Computed values

anisotropic Eliashberg theory in r2SCAN gives Sc₃AsSe₂ [No. 15] a superconducting temperature by anisotropic Eliashberg theory in r2SCAN of 0.1 K.
DFT-HSE06 gives CuNiO₂ [No. 12] a highest vibration at Γ, without the longitudinal shift, in HSE06 of 597 cm⁻¹, a strength of the strongest infrared line in HSE06 of 791 km/mol per formula unit, a strength per volume of all the infrared lines in HSE06 of 54.28 km/mol per Å³, a share of the strongest infrared line in the strength of all, in HSE06 of 38 % and a frequency of the strongest infrared line in HSE06 of 467 cm⁻¹.
r2SCAN+rVV10 predicts that MgZnGe₂As₄ [No. 82] has a formation energy of -0.27 eV/atom.
DFT-r2SCAN gives spinel cadmium chromium sulfide [No. 227] a formation energy of -1.01 eV/atom.
DFT-HSE06 predicts that Ba₂NdSbO₆ [No. 148] (remark: 4f moments left out) has a magnetic moment of 0.00 μB/atom.
DFT-r2SCAN predicts that Ti₉SnO₂₀ [No. 12] has a volume of 10.6 Å³/atom.
When LaCuS2 (P21/c) is measured, the volume is 20.86 Å³/atom (diffraction). DFT-r2SCAN gives LaCuS₂ [No. 14] a volume of 20.8 Å³/atom.
DFT-r2SCAN gives CuMn₂(PO₄)₃ [No. 2] (remark: without scattering by spins) a lattice thermal conductivity along a at 300 K by the Boltzmann equation in r2SCAN of 1.61 W/(m K), a lattice thermal conductivity along b at 300 K by the Boltzmann equation in r2SCAN of 1.49 W/(m K), a lattice thermal conductivity along c at 300 K by the Boltzmann equation in r2SCAN of 1.63 W/(m K), a mean lattice thermal conductivity with one isotope of each element at 300 K by the Boltzmann equation in r2SCAN of 1.47 W/(m K) and a lattice thermal conductivity in its best direction at 300 K by the Boltzmann equation in r2SCAN of 1.82 W/(m K).
DFT-r2SCAN gives ZrZn₂Ga [No. 123] a shear modulus of 75 GPa and a Young's modulus of 184 GPa.
r2SCAN+U predicts that Rb₄Fe₂O₅ [No. 15] has a shear modulus of 16 GPa and a Young's modulus of 42 GPa.
DFT-r2SCAN predicts that Pd₁₃Ge₂ [No. 12] has a magnetic moment of 0.00 μB/atom.
Boltzmann equation in r2SCAN predicts that CaPo [Fm-3m] has a share of the lattice thermal conductivity that is tunnelling between modes at 300 K by the Boltzmann equation in r2SCAN of 0.65 %, a ratio of the best direction's lattice thermal conductivity to the worst's at 300 K by the Boltzmann equation in r2SCAN of 1.00, a lattice thermal conductivity in its worst direction at 300 K by the Boltzmann equation in r2SCAN of 8.04 W/(m K), a mean width of the phonons, as a share of their frequency, at 300 K by the Boltzmann equation in r2SCAN of 2.23 %, a mean lattice thermal conductivity at 300 K by the Boltzmann equation in r2SCAN of 8.04 W/(m K) and a mean lattice thermal conductivity in r2SCAN at 300 K in grains of 50 nm of 3.4 W/(m K).
DFT-r2SCAN predicts that OsGa₃ [No. 136] has a magnetic moment of 0.00 μB/atom.
DFT-r2SCAN gives Ca4CdIn3 [I4/mmm] a volume of 28.2 Å³/atom.
Boltzmann equation in PET-MAD, on a structure that the potential relaxed and DFT didn't predicts that InSiS₃ [No. 162] (temperature: 300) has a share of the lattice thermal conductivity that is tunnelling between modes at 300 K by the Boltzmann equation in a learned potential of 3.24 %, a share of the heat-carrying phonons' scattering that is by four-phonon collisions at 300 K by the Boltzmann equation in a learned potential of 4.4 %, a free path beyond which half of the heat is carried at 300 K by the Boltzmann equation in a learned potential of 91.2 nm, a lattice thermal conductivity along a at 300 K by the Boltzmann equation in a learned potential of 6.74 W/(m K), a lattice thermal conductivity along b at 300 K by the Boltzmann equation in a learned potential of 6.74 W/(m K) and a lattice thermal conductivity along c at 300 K by the Boltzmann equation in a learned potential of 1.74 W/(m K).
r2SCAN+rVV10 predicts that Ga₂GeS [No. 122] has a volume of 21.8 Å³/atom.